RuCoNiAl₃ in P4mm, #99 | PBE | formation enthalpy -0.65 eV per atom
GeSb₂Se₂Te₂ in I4̄m2, #119 | PET-OMAD-S (machine-learned potential) | formation enthalpy -0.07 eV per atom
YGa3N4 in Pm | GW (G0W0 from PBE) | theoretical smallest direct gap 2.188 eV
Dy₆MnSi₂S₁₄ in P3, #143 | PBE | V/N 20.8 A^3/atom
L12 LaSn₃ | MACE-MPA-0 (machine-learned potential) | G_H 22.67 GPa | E_Hill 59.32 GPa | elastic stiffness constant C11 71.29 GPa | elastic stiffness constant C12 41.82 GPa | elastic stiffness constant C44 30.26 GPa | Poisson's ratio from the Hill-averaged bulk and shear moduli 0.308; vs observed: Young's modulus 64 GPa (nanoindentation), C11 70.5 GPa (295 K, inelastic neutron scattering), C12 42 GPa (295 K, inelastic neutron scattering), C44 33.5 GPa (295 K, inelastic neutron scattering)
MgZnO2 in R-3m, -4.5% biaxial strain in the (0001) plane, other dimensions held | HSE06@PBE | theoretical band-gap energy 5.11 eV; vs observed: Mg0.5Zn0.5O (alloy): band gap 4.5 eV (film)
ScPO₄ in I4̄, #82 | PBE0 | theoretical band-gap energy 7.49 eV; vs observed: ScPO4 (I41/amd): optical gap 7.0 eV (single crystal, excitonic)
YGa₂AlO₆ in R3, #146 | PBE | V/N 10.6 A^3/atom
Sr2H2ClBr in P4mm | HSE06@PBE | theoretical band-gap energy 5.05 eV
NbMnFe4 in P-6m2, +3% biaxial strain in the (0001) plane, other dimensions held | PBE | magnetic moment per atom 1.80 μB/atom
CoNiGe₂ in Pmc2₁, #26, (100)-plane biaxial strain: +2% | PBEsol | N(E) within ~0.2 eV of E_F 0.440 states/eV per atom | strain energy per atom 4.014 meV/atom | ⟨σ_∥⟩ (tension positive) 2.004 GPa
Li₈SrMgB₄O₁₂ in P2/m, #10 | PBE+D3(BJ) | harmonic mean of the directional hole effective masses 5.518 m_0
Mn₂SbAs in P6̄m2, #187 | PBE | formation enthalpy -0.10 eV per atom
SrSiP in R3, #146 | PET-OMAD-S (machine-learned potential) | formation enthalpy -0.50 eV per atom
Mg₂AsI in R3m, #160, under uniaxial strain of +3% in the [112̄0] direction | MACE-MPA-0 (machine-learned potential) | strain energy per atom 3.560 meV/atom | uniaxial stress σ (positive in tension) 1.173 GPa
HgZnTe₂ in P3m1, #156 | PBE0 | theoretical band-gap energy 1.49 eV
TaAl₅ in R3̄c, #167, under uniaxial strain of +1.5% in the [0001] direction | PBEsol | mean strain normal to the load axis -0.360 %
TiFePt3Ni3 in P-4m2, on the lattice of CoFePt3Ni3 | PBEsol | magnetic moment per atom 0.66 μB/atom
Pb₂AsTaO₆ in Amm2, #38 | MACE-MPA-0 (machine-learned potential) | formation enthalpy -1.87 eV per atom
ZrTiO₄ in P4̄m2, #115 | PBE (remark: doubtful) | harmonic mean of the directional hole effective masses 1.563 m_0
AgCoO₂ in R3̄m, #166, shear strain of +1.5% between the [0001] and [112̄0] directions | PBEsol | strain energy per atom 0.169 meV/atom | σ_shear 0.346 GPa
SrPbO₃ in Pm3̄m, #221 | MACE-MPA-0 (machine-learned potential) | v_L (polycrystal) 5.100 km/s | transverse acoustic velocity v_T in polycrystalline form 2.820 km/s | θ_D^el 373.1 K
TiSiO₄ in Cmmm, #65 | MS2 | conduction-band effective mass 0.86 m_0
Na₃F₂Cl in C2/m, #12 | PBEsol | conduction-band effective mass 0.49 m_0